Simulation summary

* trigonal Ga₄Al₂PSb₅ (P3m1), under uniaxial strain of +1.5% in the [11̄00] direction: SevenNet-0 (machine-learned potential) volume 28.5 Å³/atom
* hexagonal Zr₃ReAl₃Si₂ (P6̄2m), under uniaxial strain of +1% in the [0001] direction: HSE volume 17.2 Å³/atom
* tetragonal silver zinc phosphate (AgZnPO₄) (I4̄): HSE volume 14.0 Å³/atom; vs measured: AgZnPO4 (P21/c): volume 14.08 Å³/atom (296 K, diffraction)
* orthorhombic Zr₂TaVGe₂ (Immm): r2SCAN+SOC volume 17.7 Å³/atom
* tetragonal LaZn₃Al (I4mm): r²SCAN volume 19.7 Å³/atom
* Sn3HfSSe7 (Cm): rev-vdW-DF2 volume 26.4 Å³/atom
* YPd2Zn3 (P6/mmm): HSE volume 17.3 Å³/atom
* PtPd6Hg (P4/mmm): r²SCAN volume 15.6 Å³/atom
* tetra-auricupride (AuCu), (100) biaxial strain, ε = -3%: rev-vdW-DF2 volume 14.6 Å³/atom; vs measured: unstrained AuCu (P4/mmm): volume 14.39 Å³/atom (diffraction)
* hexagonal diamond silicon (P6₃/mmc): GFN1-xTB (tight binding) volume 22.0 Å³/atom; vs measured: Si (Fd-3m): volume 20.02 Å³/atom (diffraction)
* C6H5FN2S2 (P21/c): r2SCAN+D3(BJ) volume 11.0 Å³/atom
* monoclinic C₇H₈N₄Te (P2₁), (010) biaxial strain, ε = -2%: MACE-MPA-0+D3(BJ) (machine-learned potential) volume 11.2 Å³/atom
* tetragonal Pt₅PbP (P4/mmm), (110) biaxial strain, ε = +2.4%: GGA-PBEsol volume 16.7 Å³/atom
* Zr4N4AtI3 (Amm2): rev-vdW-DF2 volume 24.6 Å³/atom
* rutile tin dioxide, (100) biaxial strain, ε = -3%: HSE volume 11.7 Å³/atom; vs measured: unstrained SnO2 (P42/mnm): volume 11.91 Å³/atom (diffraction)
* trigonal K₂NaTa₃O₉ (P3̄m1), (0001) biaxial strain, ε = -0.8%: MACE-MPA-0 (machine-learned potential) volume 12.8 Å³/atom
* C3H6N2S (P21/c): rVV10 volume 9.3 Å³/atom; vs measured: volume 9.55 Å³/atom (120 K, diffraction)
* tetragonal Cd₂OSe (I4̄2d): r²SCAN volume 21.8 Å³/atom
* tetragonal Sc₃Ag₂In (P4/mmm): r²SCAN volume 20.8 Å³/atom
* tetragonal Ti₂TaSn (P4₂/mmc), (001) biaxial strain, ε = +1%: GGA-PBEsol volume 17.9 Å³/atom
* hexagonal lanthanum monogermanide (LaGe) (P6₃/mmc), initialized in the NiAs-type phase: PET-MAD-S 1.6 (machine-learned potential) volume 31.3 Å³/atom; vs measured: LaGe (Cmcm): volume 26.46 Å³/atom (diffraction)
* Mn2Ga2S5 (P-3m1), no spin: rev-vdW-DF2 volume 17.4 Å³/atom
* rhombohedral cerium gallate (CeGaO₃) (R3̄c): GGA-PBEsol volume 11.5 Å³/atom
* orthorhombic LaZn₄Ga₂ (Cmmm), at a pressure of 20 GPa: PET-OMat-S (machine-learned potential) volume 15.4 Å³/atom
* rhombohedral CuNiAl₁₂ (R3̄), under uniaxial strain of -1.5% in the [112̄0] direction: PET-MAD-S 1.6 (machine-learned potential) volume 14.8 Å³/atom
* orthorhombic CrRu₃Al₂ (Cmmm): GGA-PBEsol volume 12.9 Å³/atom
* cubic Sr₂ReCdO₆ (Fm3̄m): r2SCAN+D3(BJ) volume 13.7 Å³/atom
* orthorhombic CsUAuS₃ (Cmcm): r²SCAN (remark: doubtful: the cell isn't fully relaxed) volume 27.7 Å³/atom
* NbMoAl6 (P4/mmm), -3% uniaxial strain along [001]: rVV10 volume 15.4 Å³/atom
* rhombohedral Nb₃Mo₂Cu₂ (R3m), at a pressure of 3 GPa: GGA-PBEsol volume 15.3 Å³/atom
* hexagonal Ga₂GeN (P6₃/mmc), at a pressure of 3 GPa: PET-OMat-S (machine-learned potential) volume 14.2 Å³/atom
* rhombohedral Sn₂Hg₂S₃Te (R3m): r²SCAN volume 32.5 Å³/atom